DFT results

compound & symmetry & case & theory & remark & result & experiment \\
\hline
PtS$_2$ & - & two-dimensional crystal & PBEsol & - & lowest optical phonon at the zone centre (negative if imaginary) 298.4 cm⁻¹ & - \\
hcp Pd & - & - & GFN1-xTB (tight binding) & - & lowest optical phonon at the zone centre (negative if imaginary) 58.88 cm⁻¹ & - \\
In2O & Pn-3m & - & WC & - & lowest optical phonon at the zone centre (negative if imaginary) -87.38 cm⁻¹ & - \\
CdCsF3 & Pm-3m, cubic & - & LDA & - & lowest optical phonon at the zone centre (negative if imaginary) 84.43 cm⁻¹ & - \\
CdSb2 & Pna21 & - & vdW-DF-C09 & - & lowest optical phonon at the zone centre (negative if imaginary) 23.49 cm⁻¹ & - \\
fluorite TiO2 & Fm-3m & - & MACE-MPA-0 (machine-learned potential) & - & lowest optical phonon at the zone centre (negative if imaginary) 147.7 cm⁻¹ & - \\
cristobalite-type BPO4 & I-4 & -1.5% uniaxial strain along [110], other dimensions held & r²SCAN & - & lowest optical phonon at the zone centre (negative if imaginary) 240.6 cm⁻¹; mean electronic relative permittivity 2.547; long-wavelength refractive index (mean over directions) 1.596 & unstrained BPO4 (high-cristobalite type, I-4): refractive index = 1.597 (at 589 nm, mean index); unstrained BPO4 (tetragonal I-4): electronic permittivity = 2.7 (single crystal, in the basal plane, 300 K, FTIR reflectivity) \\
Li2O & Fm-3m & +2% biaxial strain in the (111) plane, other dimensions held & LAK & doubtful & lowest optical phonon at the zone centre (negative if imaginary) 344.5 cm⁻¹ & - \\